First-principles data

Q: What does r2SCAN+rVV10 give for the (111) surface of MoZn4In8Sn3Sb16 [P-4m2]?
A: The surface energy is 0.69 J/m2.

Task: estimate the r2SCAN+rVV10 result for Ca4Pb4Mg4W3TeO24 [P1, No. 1].
Answer: shear modulus 74 GPa and Young's modulus 189 GPa

Task: estimate the DFT-HSE06 result for TlCu2TaS4 [Ama2, No. 40].
Answer: calculated least direct gap 2.78 eV

Task: estimate the DFT-HSE06 result for CaYAlHfO6 [P-1, No. 2].
Answer: calculated least direct gap 6.69 eV and calculated band gap with spin-orbit coupling 6.61 eV

Q: What does DFT-r2SCAN give for Cd4Ni3O10 [P21/c, No. 14]?
A: The volume is 11.0 Å³/atom.

Task: estimate the DFT-r2SCAN result for a (001)-oriented surface of Y2WN4 [Pnma, No. 62].
Answer: surface energy 1.47 J/m2

Task: estimate the r2SCAN+rVV10 result for a (130)-oriented surface of In2Te2S [Imm2, No. 44].
Answer: ionization energy 5.94 eV

Task: estimate the DFT-r2SCAN result for Co4PtGe [Amm2, No. 38].
Answer: density 11.50 g/cm³, cohesive energy 4.76 eV/atom and states at Fermi level 0.844 per eV per atom

Q: What does DFT-r2SCAN give for BaPd5 [Pnma, No. 62]?
A: The mean surface energy of the equilibrium shape is 1.07 J/m², the share of the equilibrium shape on its main form of face is 31 %, the flatness of the equilibrium shape is 1.03, the elongation of the equilibrium shape is 1.22, the sphericity of the equilibrium shape is 0.95 and the formation energy of a 5 nm particle is -0.107 eV per atom.

Q: What does G0W0 from r2SCAN, with the vacuum from r2SCAN give for the (130) surface of Mg2ScAlO5 [Cmcm]?
A: The ionisation energy by G0W0 at the most stable face is 7.29 eV and the electron affinity by G0W0 at the most stable face is 0.35 eV.

Task: estimate the r2SCAN+rVV10 result for Be4ON2 [Fd-3m].
Answer: bulk modulus 209 GPa

Q: What does DFT-r2SCAN give for TaIr7 [P4/mmm, No. 123]?
A: The shear modulus is 217 GPa and the Young's modulus is 542 GPa.

Task: estimate the DFT-r2SCAN result for K2Os2O9 [C2/c, No. 15].
Answer: density 4.35 g/cm³, energy above competing phases 20 meV/atom and cohesive energy 4.62 eV/atom

Q: What does r2SCAN+rVV10 give for CsAgHfTe3 [P21/m, No. 11]?
A: The volume is 33.8 Å³/atom.

Q: What does the study of a defect in HSE06 (on r2SCAN's structures) give for a vacancy on the O sublattice in HgTiO3 (mercury titanate) [P21/c, No. 14]?
A: The defect's donor level by HSE06, below the conduction-band bottom is 1.62 eV and the distance of the anion vacancy's deepest level from a band edge, by HSE06 is 1.62 eV.

Task: estimate the r2SCAN+rVV10 result for a (110)-oriented surface of Be4Ga3Ge2As3Te4 [P2221, No. 17].
Answer: ionization energy 5.17 eV

Task: estimate the r2SCAN+rVV10 result for a (001)-oriented surface of NaThIr3Si3 [P4/nmm, No. 129].
Answer: work function 2.13 eV

Task: estimate the DFT-r2SCAN result for the (10-10) surface of BaAs [P-62m].
Answer: surface energy 0.70 J/m2

Q: What does DFT-r2SCAN give for Co2Ni2Cu [R3m, No. 160]?
A: The calculated band gap is 0.00 eV.

Q: What does derived from HSE06, and from the study of doping limits (r2SCAN, against HSE06's band edges) give for Ag4Hg4V3O12(AsO4) [C2]?
A: The span between the two doping limits is 0.59 eV.

Task: estimate the r2SCAN+rVV10 result for Rh4GaGeAs2 [Pm, No. 6].
Answer: density 9.66 g/cm³, energy above competing phases 24 meV/atom, cohesive energy 5.17 eV/atom and states at Fermi level 0.31 per eV per atom

Task: estimate the DFT-r2SCAN result for Fe4AlB6 [Cmmm, No. 65] (face: (0 1 0), element: Al).
Answer: surface energy of the lowest termination of (010) 1.70 J/m², work function of the lowest termination of (010) 5.17 eV and share of Al in (010) as seen from above 0.00 %

Task: estimate the DFT-HSE06 result for Ca2WO5 [P21/c, No. 14].
Answer: calculated band gap 4.37 eV

Task: estimate the r2SCAN+rVV10 result for NaLiTlMgSbSe4 [R3m, No. 160].
Answer: binding energy of a hydrogen-like donor 1.0 meV, orbital radius of a hydrogen-like donor 117.6 Å and static permittivity that screens a point charge 68.4

Task: estimate the DFT-r2SCAN result for Ir2Zn2B [Immm, No. 71].
Answer: volume 13.4 Å³/atom
When Ir2Zn2B (Cmcm) is measured, the volume is 12.73 Å³/atom (diffraction).

Q: What does r2SCAN+rVV10 give for LiNiCuSn [F-43m]?
A: The volume is 13.6 Å³/atom.

Task: estimate the r2SCAN+rVV10 result for Cs2InO2 [Ibam].
Answer: density 5.41 g/cm³, energy above competing phases 281 meV/atom, cohesive energy 3.21 eV/atom and states at Fermi level 0.16 per eV per atom

Task: estimate the r2SCAN+rVV10 result for a (010)-oriented surface of GeSi11C12 [Pm, No. 6].
Answer: semilocal electron affinity 3.41 eV and semilocal ionisation energy 5.92 eV

Task: estimate the r2SCAN+rVV10 result for TlBiTe2 (thallium bismuth telluride) [R-3m, No. 166] (non-spin-polarized).
Answer: shear modulus 20.5 GPa and Young's modulus 51.4 GPa

Task: estimate the r2SCAN+rVV10 result for Ta5SbSe3 [Cm, No. 8].
Answer: density 12.33 g/cm³, energy above competing phases 78 meV/atom, cohesive energy 6.34 eV/atom and states at Fermi level 0.38 per eV per atom

Q: What does DFT-r2SCAN give for Ce3BiGe4O16 [C222, No. 21]?
A: The shear modulus is 54 GPa and the Young's modulus is 146 GPa.

Task: estimate the DFT-r2SCAN result for HfRe [Pm-3m].
Answer: volume 17.4 Å³/atom